Simulation summary

Task: estimate the LDA+U result for PbMnI4 [R-3m, No. 166] (+1% biaxial strain in the (0001) plane, other dimensions held).
Answer: largest spin moment on one atom 4.556 μB

Task: estimate the PBE+U result for CsMnTiF7 [Cmcm, No. 63].
Answer: largest spin moment on one atom 4.680 μB

Q: What does PBE0 give for gadolinium oxytelluride [I4/mmm, No. 139]?
A: The largest spin moment on one atom is 6.852 μB.

Q: What does PBE give for filled skutterudite EuOs4Sb12?
A: The largest spin moment on one atom is 6.806 μB.

Task: estimate the PBE+U result for Rb3MnF7 [P4/mbm, No. 127].
Answer: largest spin moment on one atom 2.970 μB

Task: estimate the PBE result for EuAgBi [P63/mmc, No. 194] (+3% biaxial strain in the (0001) plane).
Answer: largest spin moment on one atom 7.057 μB

Q: What does PBE give for CdMn3Te4 [R3m, No. 160]?
A: The largest spin moment on one atom is 4.365 μB.

As measured, unstrained GaFeO3 (Pc2_1n, Pna21) has an ordered moment of 4.5 μB (for Fe, Fe2 site).
Q: What does PBEsol give for GaFeO3 [R-3, No. 148] (-4.5% uniaxial strain along [1-100], other dimensions held)?
A: The largest spin moment on one atom is 3.808 μB, the energy relative to the unstrained cell is 23.98 meV/atom and the uniaxial stress, positive in tension is -17.29 GPa.

Task: estimate the r2SCAN result for Cs2CuV3F12 [C2/m].
Answer: largest spin moment on one atom 2.060 μB

Q: What does LDA give for CaNi4O8 [R-3m, No. 166]?
A: The largest spin moment on one atom is 1.297 μB.

Experimentally, ZrMn6Sn6 (P6/mmm) has an ordered moment of 2.11 μB (powder, for Mn, 2 K, neutron diffraction).
Task: estimate the r2SCAN result for ZrMn6Sn6 [P6/mmm, No. 191].
Answer: largest spin moment on one atom 2.653 μB

Task: estimate the PBE+U result for Gd2NiAsP [P63/mmc, No. 194].
Answer: largest spin moment on one atom 6.900 μB

Experiment gives PbFe0.5Nb0.5O3 (alloy, rhombohedral perovskite, R3) an ordered moment of 0.8 μB (polycrystal, for Fe, 77 K, neutron diffraction).
Task: estimate the PBEsol result for Pb2FeNbO6 [Pmm2, No. 25] (spins alternating (100) planes).
Answer: largest spin moment on one atom 3.771 μB

Q: What does PBE+U give for Sc2BiFeO6 [Cm, No. 8] (+2% biaxial strain in the (001) plane)?
A: The largest spin moment on one atom is 3.761 μB.

Task: estimate the LDA result for Mn2AsCl [P4mm] (-1.2% biaxial strain in the (001) plane).
Answer: largest spin moment on one atom 3.167 μB

Q: What does r2SCAN give for Rb2CoZnF6 [P4/mmm, No. 123]?
A: The largest spin moment on one atom is 2.760 μB.

Task: estimate the PBE result for TiNbMn4 [P-3m1, No. 164].
Answer: largest spin moment on one atom 0.940 μB

Task: estimate the PBE result for Ti3Rh3Co2 [Pbam, No. 55].
Answer: largest spin moment on one atom 0.000 μB

In the lab, LaCrO3 (Pnma) shows an ordered moment of 2.8 μB (powder, for Cr, neutron diffraction).
Task: estimate the PBE+U result for LaCrO3 [R-3c].
Answer: largest spin moment on one atom 2.578 μB

Task: estimate the PBE+U result for RbMnSe2O6 [P63mc, No. 186].
Answer: largest spin moment on one atom 4.180 μB

Q: What does HSE06 give for Mn2SbCl [P-6m2]?
A: The largest spin moment on one atom is 4.388 μB.

Q: What does r2SCAN give for Mn2SWO7 [P21, No. 4]?
A: The largest spin moment on one atom is 4.550 μB.

Task: estimate the PBE+U result for Li3CrAl2O6 [P21/c, No. 14].
Answer: largest spin moment on one atom 2.930 μB

Q: What does PBE give for LaCoP [P213, No. 198]?
A: The largest spin moment on one atom is 0.000 μB.

Task: estimate the PBE result for BiMn2ScO6 [R3].
Answer: largest spin moment on one atom 4.039 μB

Q: What does PBE give for nickel gallate [R3m, No. 160] (+2.25% uniaxial strain along [0001], other dimensions held)?
A: The largest spin moment on one atom is 1.487 μB, the energy relative to the unstrained cell is 5.018 meV/atom and the uniaxial stress, positive in tension is 6.010 GPa.

Q: What does r2SCAN give for SrV2B2O7 [R32, No. 155]?
A: The largest spin moment on one atom is 1.800 μB.

Task: estimate the PBE+U result for Cd3MnFeO5 [Cm, No. 8].
Answer: largest spin moment on one atom 4.600 μB

Q: What does LDA give for KLiMn3O6 [C2, No. 5] (at 12 GPa)?
A: The largest spin moment on one atom is 3.241 μB.

Task: estimate the PBE+U result for CuMnTiO4 [Imma, No. 74].
Answer: largest spin moment on one atom 4.080 μB

Task: estimate the HSE06 result for VSnS4 [P3m1] (-2.25% biaxial strain in the (0001) plane).
Answer: largest spin moment on one atom 1.335 μB

Task: estimate the PBE+U result for Gd3FeCo [C2/m, No. 12].
Answer: largest spin moment on one atom 7.130 μB